Calculated properties

| Crystal | Space group | Case | Theory | Result | measured |
|---|---|---|---|---|---|
| rhombohedral Cd$_2$Zn$_3$SeTe$_4$ | R3m | at 0.5 GPa | r2SCAN | unit-cell parameter a 4.368 Å; cell parameter along the c axis 53.77 Å; crystal density 5.667 g/cm3; mean nearest-neighbor separation 2.642 Å; minimum first-shell distance around Cd 2.636 Å; d$_{max}$ from Cd to its first coordination shell 2.827 Å | - |
| orthorhombic Pb$_3$ZrTi$_2$O$_9$ | Pmm2 | +1.5% biaxial strain in the (100) plane | LDA | unit-cell parameter a 3.893 Å; unit cell dimension b 11.89 Å; cell parameter along the c axis 4.252 Å; crystal density 8.035 g/cm3; mean nearest-neighbor separation 2.014 Å; minimum first-shell distance around Ti 1.761 Å | - |
| tantalum disulphide | - | freestanding sheet | LDA | unit-cell parameter a 3.307 Å; mean nearest-neighbor separation 2.447 Å; distance between the outermost atomic planes 3.060 Å; minimum first-shell distance around Ta 2.447 Å; d$_{max}$ from Ta to its first coordination shell 2.447 Å | - |
| Ti2HfCN2 | P3m1 | +1% biaxial strain in the (0001) plane | PBE | unit-cell parameter a 3.147 Å; cell parameter along the c axis 7.526 Å; crystal density 8.086 g/cm3; mean nearest-neighbor separation 2.184 Å; minimum first-shell distance around C 2.186 Å; d$_{max}$ from C to its first coordination shell 2.248 Å | - |
| pyrite-type platinum dibismuthide | - | - | PBEsol | unit-cell parameter a 6.723 Å; crystal density 13.40 g/cm3; mean nearest-neighbor separation 2.777 Å | a = 6.683 Å (α, cubic, powder, X-ray diffraction), density = 13.526 g/cm³ (pyrite, 298 K) |
| Sc2TaNbSe6 | R3 | +1% biaxial strain in the (0001) plane | PBE | unit-cell parameter a 6.384 Å; cell parameter along the c axis 19.43 Å; crystal density 6.086 g/cm3; mean nearest-neighbor separation 2.661 Å; minimum first-shell distance around Ta 2.651 Å; d$_{max}$ from Ta to its first coordination shell 2.652 Å | - |
| orthorhombic Mn$_7$NiCr$_4$O$_{16}$ | C222 | - | PBE+U | unit-cell parameter a 8.513 Å; unit cell dimension b 8.933 Å; cell parameter along the c axis 8.356 Å | - |
| hexagonal Eu$_2$RuSi$_3$ | P6/mmm | - | PBE+U | unit-cell parameter a 8.288 Å; cell parameter along the c axis 4.479 Å | - |
| monoclinic WMo$_2$Pt$_6$ | C2/m | -0.8% uniaxial strain along [001] | PBEsol | unit-cell parameter a 9.161 Å; unit cell dimension b 2.754 Å; cell parameter along the c axis 11.32 Å; crystal density 19.22 g/cm3; mean nearest-neighbor separation 2.709 Å; minimum first-shell distance around Pt 2.694 Å | - |
| cubic Ba$_2$TiRuO$_6$ | Fm$\bar{3}$m | - | PBEsol | unit-cell parameter a 7.937 Å; crystal density 6.903 g/cm3; mean nearest-neighbor separation 2.143 Å | - |
| tetragonal LiBGeO$_4$ | I$\bar{4}$ | +2.4% biaxial strain in the (001) plane | PBEsol | unit-cell parameter a 4.618 Å; cell parameter along the c axis 6.740 Å; crystal density 3.567 g/cm3; mean nearest-neighbor separation 1.599 Å; minimum first-shell distance around O 1.478 Å; d$_{max}$ from O to its first coordination shell 1.478 Å | unstrained LiBGeO4 (I-4): a = 4.502, c = 6.901 Å (single crystal, single-crystal XRD) |
| hexagonal silicon(IV) oxide | P6$_3$22 | +0.75% biaxial strain in the (11-20) plane | PBE | unit-cell parameter a 5.128 Å; cell parameter along the c axis 8.693 Å; crystal density 2.025 g/cm3; mean nearest-neighbor separation 1.624 Å; minimum first-shell distance around Si 1.622 Å; d$_{max}$ from Si to its first coordination shell 1.626 Å | unstrained SiO2 (LHP tridymite, P6322): a = 5.05, c = 8.26 Å (high-temperature phase, listed with 400 C); unstrained SiO2 (hexagonal quartz-like): density = 2.65 g/cm³ |
| trigonal MoReS$_3$Se | P3m1 | - | PBE+D3(BJ) | unit-cell parameter a 3.135 Å; cell parameter along the c axis 12.35 Å; crystal density 7.224 g/cm3; mean nearest-neighbor separation 2.418 Å; minimum first-shell distance around S 2.363 Å; d$_{max}$ from S to its first coordination shell 2.399 Å | - |
| Ba$_2$CuTlO$_5$ (Tl-1201) | - | +3% biaxial strain in the (001) plane | PBE | unit-cell parameter a 3.955 Å; cell parameter along the c axis 9.498 Å; crystal density 6.959 g/cm3; mean nearest-neighbor separation 2.246 Å; minimum first-shell distance around Ba 2.691 Å; d$_{max}$ from Ba to its first coordination shell 2.865 Å | unstrained Ba2CuTlO5 (tetragonal, P4/mmm): a = 3.86, c = 9.5 Å |
| hexagonal Pt$_2$Si$_3$ | P6$_3$/mmc | +1.6% biaxial strain in the (0001) plane | PBE | unit-cell parameter a 4.003 Å; cell parameter along the c axis 11.99 Å; crystal density 9.468 g/cm3; mean nearest-neighbor separation 2.487 Å; minimum first-shell distance around Pt 2.438 Å; d$_{max}$ from Pt to its first coordination shell 2.728 Å | Pt2Si3 (P63/mmc): a = 3.841, c = 11.924 Å (film, X-ray diffraction) |
| orthorhombic CoFePt$_2$Ni$_4$ | Pmmm | -1.6% biaxial strain in the (001) plane | LDA | unit-cell parameter a 3.523 Å; unit cell dimension b 3.530 Å; cell parameter along the c axis 7.290 Å; crystal density 13.55 g/cm3; mean nearest-neighbor separation 2.494 Å; minimum first-shell distance around Co 2.494 Å | - |